Simulation summary

Formula & Symmetry & Functional & Mean atomic volume [Å³ per atom] & measured \\
\hline
CoAuCu4Sn6 & P-3m1, trigonal & MACE-MPA-0 (machine-learned potential) & 19.6 & - \\
Hf5Ru4In & P4/mmm, tetragonal & PET-OMat-S (machine-learned potential) & 18.2 & - \\
ordered GaP0.6Sb0.4 & Imm2, orthorhombic & DFT-HSE06 & 23.5 & - \\
Bi2Te2Se & C2/m, monoclinic & rev-vdW-DF2 & 32.8 & - \\
V2Cu3Au & Pm & PET-OMat-S (machine-learned potential) & 13.4 & - \\
ThPt2Si2 & Fmmm & SevenNet-l3i5 (machine-learned potential) & 18.1 & - \\
Sc2Te3 & Immm & DFT-PBEsol & 28.8 & Sc2Te3 (Fddd): volume = 29.41 Å³/atom (298 K, diffraction) \\
Ba2NH & P-3m1 & DFT-HSE06 & 23.1 & Ba2NH (R-3m): volume = 23.97 Å³/atom (293 K, diffraction) \\
MgCu5 & R32, rhombohedral & DFT-PBEsol & 12.3 & - \\
KLi2AsBr6 & R-3, rhombohedral & PET-OMAD-S (machine-learned potential) & 30.1 & - \\
Rh3NiPt3 & Cmcm, orthorhombic & PET-OMat-S (machine-learned potential) & 14.3 & - \\
tetragonal YOCl & P4/nmm & MACE-MPA-0 (machine-learned potential) & 16.9 & volume = 16.75 Å³/atom (diffraction) \\
CoNi2B & P1 & PET-OMat-S (machine-learned potential) & 9.2 & - \\
NaH2I & P21/m, monoclinic & rev-vdW-DF2 & 24.0 & - \\
RuSnPb7 & P-6, hexagonal & DFT-PBEsol & 27.1 & - \\
La2NiPtSn & Pm & MACE-MPA-0 (machine-learned potential) & 24.2 & - \\